First-principles data

Calculations on the point defect V<sub>S</sub><sup>×</sup> in Ca<sub>15</sub>PoS<sub>14</sub> (space group P-3m1) (S-rich conditions) with DFT-r2SCAN yield a defect formation energy of 5.37 eV.

With DFT-r2SCAN, we obtain for AgTaTeO<sub>6</sub> (space group P312) a theoretical band gap of 0.86 eV.

With DFT-r2SCAN, we obtain for the (10-10) surface of NaPt<sub>2</sub>Cu<sub>3</sub> (space group P6/mmm) (remark: on the NaCu side of (10−10), O next to Cu and Na, H to Na and Pt) a barrier to splitting adsorbed H2O in r2SCAN of 0.22 eV and a transition-state energy for splitting H2O in r2SCAN of -0.29 eV.

With DFT-PBEsol, we obtain for the (101) surface of BaPtAu<sub>2</sub>Ga<sub>4</sub> (space group P4/mmm) a surface energy of 0.92 J/m2.

Calculations on the (012) surface of CsAgTe (space group Pmma) with r2SCAN+rVV10 yield a surface energy of 0.29 J/m2.

Calculations on the point defect He<sub>i</sub> in Y<sub>5</sub>Ni<sub>10</sub>Al<sub>2</sub> (space group Cm) with DFT-r2SCAN yield a change of the cell's net moment with one He atom added of 0.00 μB.

Calculations on the (100) surface of Cd<sub>5</sub>In<sub>6</sub>Al<sub>4</sub>S<sub>20</sub> (space group I-4) with r2SCAN+rVV10 yield a surface energy of 0.73 J/m2.

With DFT-r2SCAN, we obtain for Rb<sub>2</sub>LiGdH<sub>6</sub> (space group Fm-3m) a largest atomic moment of 6.84 μB, a magnetisation of 0.00 T and a lead of parallel spins over the best other order of -1 meV per magnetic atom.

With DFT-r2SCAN, we obtain for LaYV<sub>2</sub>O<sub>6</sub> (space group P2<sub>1</sub>/m) a shear modulus of 83 GPa and a Young's modulus of 216 GPa.

Calculations on SnNbS<sub>3</sub> (space group P-1) with r2SCAN+rVV10 yield an energy of formation of -0.92 eV/atom.

Calculations on Ta<sub>8</sub>Hg<sub>2</sub>Zn<sub>2</sub>C<sub>7</sub> (space group P-3m1) with DFT-r2SCAN yield an energy above competing phases of 43 meV/atom and a states at Fermi level of 0.27 per eV per atom.

With DFT-r2SCAN, we obtain for In<sub>4</sub>SnSe<sub>2</sub>S<sub>6</sub> (space group Cm) a volume of 24.3 Å³/atom.

Calculations on Cs<sub>2</sub>NiPt<sub>3</sub>Ge<sub>4</sub> (space group I2<sub>1</sub>2<sub>1</sub>2<sub>1</sub>) with DFT-r2SCAN yield a volume of 25.4 Å³/atom.

Calculations on the (010) surface of Li<sub>3</sub>Ga<sub>5</sub>N<sub>6</sub> (space group Cm) with DFT-r2SCAN yield an ionization energy of 4.45 eV.

Calculations on Cu<sub>15</sub>BeB<sub>16</sub>PSe<sub>31</sub> (space group P1) with DFT-PBEsol yield a density of 5.72 g/cm³ and an energy above competing phases of 53 meV/atom.

With DFT-r2SCAN, we obtain for the (001) surface of K<sub>2</sub>Ti<sub>3</sub>O<sub>7</sub> (space group P2<sub>1</sub>/m) an ionization energy of 3.81 eV.

Experimentally, BAsO4 (I-4) has a bulk modulus of 49 GPa (powder, high-pressure X-ray diffraction). Calculations on BAsO4 (space group C2221) with DFT-r2SCAN yield a bulk modulus of 51 GPa.

With optB86b-vdW, we obtain for Ba<sub>2</sub>PtI<sub>2</sub> (space group R-3m) a net moment of 0.00 μB/atom.

Calculations on Pb3HfO8 (space group P2) with r2SCAN+rVV10 yield an energy of formation of -1.72 eV/atom.

Calculations on SeS<sub>3</sub> (space group P2<sub>1</sub>) with DFT-r2SCAN yield a shear modulus of 3 GPa and a Young's modulus of 7 GPa.

With DFT-r2SCAN, we obtain for ZnBe<sub>4</sub>Te<sub>5</sub> (space group Cmc2<sub>1</sub>) a shear modulus of 38 GPa and a Young's modulus of 93 GPa.

Calculations on SiC (space group P6<sub>3</sub>) with G0W0 from r2SCAN yield a theoretical least direct gap by G0W0 with spin-orbit coupling of 4.24 eV and a theoretical excess of the least direct gap over the band gap by G0W0 with spin-orbit coupling of 0.52 eV.

With DFT-r2SCAN, we obtain for MgGaAl<sub>2</sub> (space group P4/mmm) a density of 3.58 g/cm³, an energy above competing phases of 85 meV/atom, a cohesive energy of 2.94 eV/atom and a states at Fermi level of 0.31 per eV per atom.

Calculations on Cu<sub>12</sub>Al (space group Im-3) with DFT-r2SCAN yield a density of 8.43 g/cm³, an energy above competing phases of 103 meV/atom, a cohesive energy of 3.83 eV/atom and a states at Fermi level of 0.37 per eV per atom.